First-principles data

Ti2Pt2AlAs [Pmn21], neutral Al-on-Ti antisite (next to 2 Al, 3 As, 6 Pt and 4 Ti), 24-atom cell
functional: LDA
remark: doubtful: the average over energy may be far from the value at the Fermi level itself, and can even change the other way
density of states N(E) averaged over approximately E_F ± 0.4 eV: 0.590 states/eV per atom

orthorhombic tellurium(VI) oxide [Pnma]
functional: SevenNet-l3i5 (machine-learned potential)
average volume per atom: 12.4 Å^3/atom
experimental value: TeO3 (R-3c): volume 11.35 Å³/atom (diffraction)